Computed values

vdW-DF3-opt2 gives SnNb2O6 in C2/c an a-axis lattice constant of 17.170 Å, a length of lattice vector b of 4.897 Å, a unit cell dimension c of 5.582 Å and an angle between the a and c axes of 91.14 degrees. Experiment gives SnNb2O6 (C2/c) a = 17.12 Å (film, 20 nm, X-ray diffraction, on the paper's own axes).
r2SCANh gives CaI2 in No. 164 an a-axis lattice constant of 4.520 Å and a unit cell dimension c of 7.251 Å. Experiment gives it a = 4.48, c = 6.96 Å (diffraction).
DFT-PBEsol predicts that rock salt AgF has an a-axis lattice constant of 4.889 Å. Experimentally, it has a = 4.92 Å (rocksalt, 298 K).
OFR2 predicts that SmPd2Al3 in P6/mmm has an a-axis lattice constant of 5.374 Å and a unit cell dimension c of 4.206 Å. As measured, it has a = 5.413, c = 4.2 Å (diffraction).
r2SCAN0 predicts that orthorhombic CdCu2GeS4 has an a-axis lattice constant of 7.705 Å, a length of lattice vector b of 6.547 Å and a unit cell dimension c of 6.293 Å. Measurements on it find a = 7.702, b = 6.549, c = 6.293 Å (orthorhombic wurtzite-like, diffraction, on the paper's own axes).
revPBE predicts that Ca2AlTaO6 in P21/c has an a-axis lattice constant of 5.439 Å, a length of lattice vector b of 5.509 Å, a unit cell dimension c of 9.439 Å and an angle between the a and c axes of 125.07 degrees.
SCAN gives orthorhombic InLaO3 an a-axis lattice constant of 5.929 Å, a length of lattice vector b of 8.239 Å and a unit cell dimension c of 5.724 Å. Experimentally, it has a = 5.933, b = 8.22, c = 5.712 Å (powder XRD, on the paper's own axes).
HSE06+D3 gives Bi4O9B2 in No. 14 an a-axis lattice constant of 11.034 Å, a length of lattice vector b of 6.542 Å, a unit cell dimension c of 10.978 Å and an angle between the a and c axes of 91.05 degrees.
LAK gives tetragonal gamma-AlLiO2 an a-axis lattice constant of 5.183 Å and a unit cell dimension c of 6.244 Å. In the lab, it shows a = 5.169, c = 6.268 Å (γ).
revTPSS predicts that HoIr2 in Fd-3m has an a-axis lattice constant of 7.471 Å. In the lab, it shows a = 7.49 Å (diffraction).
B3LYP gives MgGa2S4 in C2/c an a-axis lattice constant of 13.124 Å, a length of lattice vector b of 22.979 Å, a unit cell dimension c of 6.508 Å and an angle between the a and c axes of 108.20 degrees.
rVV10 predicts that chalcopyrite CuInS2 in I-42d has an a-axis lattice constant of 5.600 Å and a unit cell dimension c of 11.291 Å. In experiments on it, a = 5.523, c = 11.125 Å (single crystal, powder X-ray diffraction).
DFT-PBEsol predicts that UAs2 in No. 129 has an a-axis lattice constant of 3.910 Å and a unit cell dimension c of 7.910 Å. In the lab, it shows a = 3.962, c = 8.134 Å.
DFT (r2SCAN) gives Pd2Ga in Pnma an a-axis lattice constant of 5.540 Å, a length of lattice vector b of 4.055 Å and a unit cell dimension c of 7.798 Å. As measured, it has a = 5.493, b = 4.064, c = 7.814 Å (diffraction, on the paper's own axes).
HSE06+D3 gives Sn2Pd in No. 142 an a-axis lattice constant of 6.446 Å and a unit cell dimension c of 23.754 Å. Experiment gives Sn2Pd (I41/acd) a = 6.491, c = 24.353 Å (diffraction).
r2SCAN0 gives hexagonal CdSe an a-axis lattice constant of 4.326 Å and a unit cell dimension c of 7.044 Å. Experimentally, it has a = 4.3, c = 7.002 Å (wurtzite).